[rev-vdW-DF2] LuOBr in Pmmn, no. 59: net magnetization = 0.00 μB/atom
[r2SCAN+rVV10] CsOsO3F3 in R3: calculated density = 5.31 g/cc, decomposition energy (negative if stable) = -62 meV/atom, E_coh per atom = 4.46 eV/atom
[r2SCAN meta-GGA] Li8Sr2Ga9 in R3, no. 146: net magnetization = 0.00 μB/atom
[r2SCAN+U] BaNi3O4 in C2/c, no. 15: maximum on-site magnetic moment = 1.62 μB, volume magnetization μ0M = 0.23 T, energy of the lowest non-ferromagnetic order relative to the ferromagnetic state = -42 meV per magnetic atom
[GGA-PBE] CaMg(TeO3)2 in P3m1, no. 156: V/N = 17.5 A^3/atom
[r2SCAN+U] CrNbVO6 in Pna2_1, no. 33 (remark: the magnetic order is undecided): maximum on-site magnetic moment = 2.40 μB, volume magnetization μ0M = 0.00 T, energy of the lowest non-ferromagnetic order relative to the ferromagnetic state = 0.0 meV per magnetic atom
[r2SCAN meta-GGA] Re3BC in P6_3mc, no. 186: elastic shear modulus = 259 GPa, Young's modulus = 640 GPa
[HSE06 hybrid DFT] K2NaAgF6 in Fm-3m, no. 225: calculated band gap = 2.88 eV
[GGA-PBE] Tm2Ni9Be8 in R-3m: heat of formation = -0.35 eV/atom
[r2SCAN meta-GGA] CsLuCd3Te5 in P3m1, no. 156: V/N = 36.8 A^3/atom
[GGA-PBE] BaCu2GaS4 in Ama2, no. 40: calculated band gap = 0.00 eV
[r2SCAN meta-GGA] Rb3TmO3 in C2/m, no. 12: V/N = 23.4 A^3/atom
[r2SCAN meta-GGA] Ta3OsB3 in Cmcm, no spin: calculated density = 15.45 g/cc, E_coh per atom = 7.93 eV/atom, total DOS at the Fermi energy = 0.35 per eV per atom
[r2SCAN meta-GGA] Zr3Mo2Si3 in P63/mcm: heat of formation = -0.74 eV/atom
[r2SCAN+D4] C2H6O4N2S in C2, no. 5, NM calculation: calculated density = 1.71 g/cc
[r2SCAN+rVV10] Li5Tl3Br12 in P-1, no. 2: V/N = 26.5 A^3/atom
[vdW-DF-cx] Cu3NbSe4 in I-42m, no. 121: heat of formation = -0.39 eV/atom
[r2SCAN meta-GGA] KMn4Sb3 in P4/mmm: net magnetization = 0.00 μB/atom
[r2SCAN meta-GGA] LiMnO2 in P2_1/c, no. 14: maximum on-site magnetic moment = 3.21 μB, volume magnetization μ0M = 0.00 T, energy of the lowest non-ferromagnetic order relative to the ferromagnetic state = -45 meV per magnetic atom; vs lab value: LiMnO2 (Pmmn): ordered moment = 3.69 μB (for Mn, at 11 K, by neutron diffraction, on a powder)
[r2SCAN+U+rVV10] Cs2NaMnCl6 in P4/mmm, no. 123: V/N = 27.4 A^3/atom
[r2SCAN meta-GGA] MgBeVN3 in Cc, no. 9: net magnetization = 0.00 μB/atom
[r2SCAN+D4] rhombohedral AsI3 in R-3: heat of formation = -0.20 eV/atom; vs lab value: formation enthalpy = -58.2 kJ/mol (D0_5, trigonal, 298 K)
[r2SCAN meta-GGA] Eu2ZnSb2 in Pmmn, no. 59: V/N = 29.9 A^3/atom
[r2SCAN+rVV10] CsPaSe3 in Cmcm, no. 63: V/N = 33.3 A^3/atom